Simulation summary

Ti3C2N in I4/mmm; MS-PBEl; mean density of states in a window of roughly ±0.2 eV centred on EF 0.247 states/eV per atom
Mo₂InGaO₆ in Pm; rVV10 (remark: doubtful: it includes the strain energy of another functional's geometry); ΔEf -1.63 eV/atom
Sr₂Bi₂Se₇ in Imma; DFT (PBEsol); ΔEf -0.76 eV/atom
AgBS2 in I-42d; HSE06 hybrid DFT; ΔEf -0.32 eV/atom
β-W; r2SCAN meta-GGA (remark: without LO-TO splitting); highest optical phonon frequency at Γ 249 cm⁻¹
TiW₃CN₃ in Amm2; HSE06 hybrid DFT; calculated band gap 0.00 eV
MgNb₂Ru₃ in P4/mmm; DFT (PBEsol); Hill shear modulus 93.02 GPa; isotropic Young's modulus in the Voigt–Reuss–Hill (VRH) scheme 238.7 GPa; C11 338.2 GPa; C12 154.7 GPa; C13 102.2 GPa; C33 276.1 GPa
ZrTiSi₂ in Amm2; MGGAC; mean density of states in a window of roughly ±0.2 eV centred on EF 0.304 states/eV per atom; ⟨vF⟩ 3.866 10⁵ m/s
KNaO in P4/nmm; HSE06 hybrid DFT; calculated band gap 3.84 eV
K₂NiF₂Br₂ in C2/m; HISS; lowest zone-center optical phonon frequency (negative if imaginary) 68.20 cm⁻¹
zinc blende AlN, under 3 GPa pressure; TASK; calculated direct band gap 6.044 eV [measured: AlN (F-43m): smallest direct gap 5.93 eV (film, spectroscopic ellipsometry)]
DyRu₂P₂ in I4/mmm; r2SCAN meta-GGA; ΔEf -1.15 eV/atom
Cr2InGaO8 in Imm2, on the lattice of Mo2InGaO8; r2SCAN meta-GGA (remark: without LO-TO splitting); highest optical phonon frequency at Γ 684 cm⁻¹
Si₅Ge₃Sn₂ in R3m, under 2 GPa pressure; rVV10; mean atomic volume 24.1 Å3/atom
Mg₃BeSe₂Te₂ in R3m; rSCAN (remark: doubtful: it includes the strain energy of another functional's geometry); ΔEf -1.07 eV/atom
Y₂Ir₂Cu in Immm, uniaxial strain ∥ [010]: -4.5%, transverse dimensions constant; HLE17; mean density of states in a window of roughly ±0.2 eV centred on EF 0.556 states/eV per atom
AgICl₆ in Fm3̄m; r2SCAN meta-GGA; D_calc 2.744 g/cm^3; ⟨dNN⟩ 2.529 Å; a 10.27 Å; average distance from the Cl site to the atoms in its nearest-neighbour shell 2.516 Å
SbB₃O₆ in C2; HSE06 hybrid DFT; calculated band gap 5.30 eV
InGaTe₂ in I4/mcm; r2SCAN meta-GGA (remark: doubtful: differences from other cells or methods may come from unequal k-meshes, smearings or other settings); lowest zone-center optical phonon frequency (negative if imaginary) -56.90 cm⁻¹
Cu₂GeS₂Se in Imm2, under biaxial strain of +0.5% in the (001) plane; WC; calculated band gap 0.00 eV
Yb₆NbO₁₂ in R3̄; r2SCAN meta-GGA; D_calc 8.988 g/cm^3; ⟨dNN⟩ 2.094 Å; a 9.604 Å
InGa₄P₅ in I4̄m2; SevenNet-l3i5 (machine-learned potential); mean atomic volume 21.9 Å3/atom
NiAg₂Sn₂ in P6̄m2; PET-OMat-S (machine-learned potential) (remark: without LO-TO splitting); highest optical phonon frequency at Γ 192 cm⁻¹
Mo₂RhCo in Pmmm, uniaxial strain ∥ [001]: +3.6%, transverse dimensions constant; PET-MAD-S 1.6 (machine-learned potential) (remark: without LO-TO splitting); highest optical phonon frequency at Γ 222 cm⁻¹